Formula; Space group; Case; Functional; Remark; Result; expt.
tetragonal Ti2MoCo; P4/mmm, no. 123; -; EAM (force field); -; incompressibility 142 GPa; -
Zr3NbMo2N6; Cm; +0.5% biaxial strain in the (010) plane; PET-MAD-S 1.6 (machine-learned potential); -; average volume per atom 11.5 Å^3/atom; -
monoclinic MgBeTe4; P2_1/c, no. 14; -; DFT-PBE; -; average volume per atom 26.4 Å^3/atom; -
Zn4Se2STe; Pm; +0.75% biaxial strain in the (010) plane; PBE+D4; -; conduction-band effective mass 0.11 m_e; -
Ga3Al2As2Sb3; Imm2; -; DFT-PBEsol; -; "lattice constant a 4.207 Å; lattice parameter b 21.01 Å; c-axis length 5.938 Å; theoretical density 4.924 g/cm³; nearest-neighbor distance averaged over all atoms 2.522 Å"; -
cubic perovskite CsPbBr3; -; uniaxial [110] strain of -1%; DFT-PBEsol; -; "elastic strain energy 0.200 meV per atom; uniaxial normal stress (compression negative) -0.138 GPa"; -
cubic Ru2FeV; Fm-3m, no. 225; -; DFT-r2SCAN; -; "average DOS within approximately ±0.2 eV of the Fermi level 0.347 states/eV per atom; mean carrier speed at the Fermi energy 4.302 10⁵ m/s; spin polarization around the Fermi energy -25.76 %; largest single-site spin moment (m_max) 3.371 Bohr magnetons"; -
monoclinic YScO3; P2/m, no. 10; +0.5% (001) biaxial strain; DFT-PBE; -; average volume per atom 12.7 Å^3/atom; -
monoclinic ordered Zr0.25Ti0.75O2; Cm, no. 8; -; DFT-PBE; -; average volume per atom 12.4 Å^3/atom; -
zinc-blende HfN; -; at 5 GPa; DFT-PBEsol; doubtful; mean carrier speed at the Fermi energy 7.606 10⁵ m/s; -
orthorhombic ordered Ba0.5Sr0.5TiO3; Imm2, no. 44; -; DFT-PBEsol; -; maximum first-shell Ti–neighbour separation r_max 2.080 Å; -
orthorhombic AlB5N6; Amm2, no. 38; -; DFT-HSE06; -; calculated E_gap 3.81 eV; -
LaZnSbSe; P4/nmm; -; LDA (VWN); -; calculated E_gap 0.00 eV; -
trigonal CoPdCu; P-3m1, no. 164; +1.5% (0001) biaxial strain; SevenNet-0 (machine-learned potential); -; "elastic strain energy 5.053 meV per atom; mean in-plane stress σ∥ (positive = tensile) 3.909 GPa"; -
tetragonal HgBa2Ca2Fe3O8; P4/mmm, no. 123; -; PET-OMat-S (machine-learned potential); -; average volume per atom 16.2 Å^3/atom; -
tetragonal ordered Mo0.5W0.5O3; P4/mmm, no. 123; -; DFT-PBE; -; average volume per atom 14.0 Å^3/atom; -
rhombohedral Cd2PI; R3m, no. 160; -1% (0001) biaxial strain; PBE+D3(BJ); -; "lattice constant a 4.326 Å; c-axis length 22.72 Å; theoretical density 5.178 g/cm³; nearest-neighbor distance averaged over all atoms 2.596 Å; minimum first-shell coordination distance d_min of Cd 2.451 Å; maximum first-shell Cd–neighbour separation r_max 2.502 Å"; -
hexagonal ordered Si0.5Ge0.25Sn0.25; P-6m2, no. 187; -1.2% (0001) biaxial strain; DFT-PBEsol; -; (0001) out-of-plane strain 0.540 %; -
orthorhombic BaPbZrHfO6; Pmmm, no. 47; -; DFT-PBEsol; -; average volume per atom 14.3 Å^3/atom; -
monoclinic LaSc5Al2O12; Cm, no. 8; -; DFT-r2SCAN; doubtful; hole eff. mass (directional harmonic avg.) 2.353 m_e; -
monoclinic InB4P5; Cm, no. 8; -; PET-OMAD-S (machine-learned potential); without LO-TO splitting; highest Γ-point phonon frequency 749 cm⁻¹; -
cubic Sr2HfSnO6; Fm-3m, no. 225; at 2 GPa; DFT-PBE; -; conduction-band effective mass 0.34 m_e; -
CSi7; R3; -; DFT-PBE; -; average DOS within approximately ±0.2 eV of the Fermi level 0.139 states/eV per atom; -
tetragonal perovskite BaTiO3; -; -0.5% (001) biaxial strain; DFT-PBEsol; -; "lattice constant a 3.948 Å; c-axis length 4.098 Å; theoretical density 6.063 g/cm³; nearest-neighbor distance averaged over all atoms 2.083 Å; minimum first-shell coordination distance d_min of Ti 1.836 Å; maximum first-shell Ti–neighbour separation r_max 2.262 Å"; "unstrained BaTiO3 (perovskite, P4mm): density = 6.02 g/cm³; unstrained BaTiO3 (tetragonal, P4mm): a = 3.994, c = 4.022 Å (polycrystal, X-ray diffraction)"
tetragonal Ta2Te; P4/nmm, no. 129; -; rev-vdW-DF2; -; "theoretical density 12.54 g/cm³; nearest-neighbor distance averaged over all atoms 2.884 Å; lattice constant a 3.449 Å; c-axis length 10.89 Å; average nearest-neighbor distance at the 14-coordinate Ta site 3.127 Å"; -
orthorhombic TlInSeTe; Ima2, no. 46; +2% biaxial (010) strain at constant perpendicular cell length; DFT-PBEsol; -; "hole eff. mass (directional harmonic avg.) 0.357 m_e; elastic strain energy 4.174 meV per atom; mean in-plane stress σ∥ (positive = tensile) 1.283 GPa"; -
wurtzite GaP; P63mc; +1.5% uniaxial strain along [1-100], other dimensions held; DFT-PBEsol; without LO-TO splitting; highest Γ-point phonon frequency 362 cm⁻¹; unstrained GaP (zinc blende, F-43m): highest zone-centre phonon = 367.3 cm⁻¹ (300 K, Raman scattering)
orthorhombic SrAg2Hg; Cmcm, no. 63; -; DFT (LDA); -; average DOS within approximately ±0.2 eV of the Fermi level 0.400 states/eV per atom; -
cubic TaGe; F-43m, no. 216; -; DFT-PBEsol; -; average volume per atom 24.6 Å^3/atom; -
orthorhombic NbRu; Cmmm, no. 65; -; DFT-PBEsol; -; "average DOS within approximately ±0.2 eV of the Fermi level 1.196 states/eV per atom; mean carrier speed at the Fermi energy 4.507 10⁵ m/s; relative energy E_rel vs. the CsCl-type polymorph 92.31 meV per atom"; -
orthorhombic TaV3O8; Amm2, no. 38; ε = +1% along [010], all other strain components zero; MACE-MPA-0 (machine-learned potential); -; "elastic strain energy 0.725 meV per atom; uniaxial normal stress (compression negative) 1.761 GPa"; -
Pb3S2Te; I4/mmm; -; r2SCAN+rVV10; -; average volume per atom 29.1 Å^3/atom; -